Calculated properties

At the RPBE level, cubic titanium diberyllide in Fd-3m (compare: elements) shows a bandgap computed using the RPBE functional of 0.00 eV. Experimentally, it has a band gap of 0 eV (a metal, no gap).

According to RPBE, monoclinic Bi₃ThO₄F₅ in P2₁/m (compare: mixture) has a bandgap computed using the RPBE functional of 3.35 eV.

At the RPBE level, monoclinic tricalcium tungstate in P2₁/c (compare: structure) shows a bandgap computed using the RPBE functional of 3.18 eV. Experimentally, Ca3WO6 (P21/c) has a band gap of 3.6 eV (powder, diffuse reflectance).